Zn2Pb3Te5 (R3m) by HSE06 → computed minimum direct energy gap 1.383 eV
Ba2GeO4 (I4/mmm), +2% uniaxial strain along [001], other dimensions held by PBEsol → computed minimum direct energy gap 2.790 eV
H2HgNCl (Pmma) by rVV10 → computed minimum direct energy gap 2.383 eV
zinc-blende BeS (F-43m), ε_[110] = -1%, uniaxial by HSE06 → computed minimum direct energy gap 6.827 eV
GeSi3 (R-3m) by vdW-DF-C09 → computed minimum direct energy gap 1.115 eV
B2 KH, biaxially strained by -2.4% in the (001) plane by r²SCAN → computed minimum direct energy gap 4.006 eV
Zn3HgCd2S6 (P3m1) by revPBE0 → computed minimum direct energy gap 2.651 eV
IrBiS (P213) by HSE06 → computed minimum direct energy gap 1.904 eV
Al2Ga3As3P2 (Cm) by GW (G0W0@PBEsol) → computed minimum direct energy gap 1.966 eV
ZnCu2GeSe2Te2 (Fmm2) by HISS (remark: doubtful) → computed minimum direct energy gap 0.702 eV
SnMgP2O8 (C2/m), biaxially strained by -1.5% in the (100) plane by DD-RSH-CAM → computed minimum direct energy gap 7.536 eV
Ruddlesden-Popper TiSr2O4, sheared by +1.5% between the [100] and [001] axes by HISS → computed minimum direct energy gap 4.425 eV
Zn2HgMgSe4 (P3m1), in the MgHgZn2S4 lattice by TASK → computed minimum direct energy gap 2.100 eV
TlHHfF6 (P1) by LDA → computed minimum direct energy gap 5.595 eV
Ga4PAs3 (Pmm2) by r2SCAN0 → computed minimum direct energy gap 2.552 eV; vs measured: Ga4PAs3 (alloy, F-43m): band gap = 1.72 eV (film, photoluminescence)
HfTa2WO10 (P4mm), +3.6% shear strain between [110] and [001] by optB86b-vdW → computed minimum direct energy gap 2.030 eV